According to HSE06+D3, monoclinic F$_{2}$OSe [P2$_{1}$/m] (pressurized to 2 GPa) has a cell volume per atom of 14.8 Å³ per atom. When F2OSe (Pca21) at ambient pressure is measured, the volume is 16.44 Å³/atom (diffraction).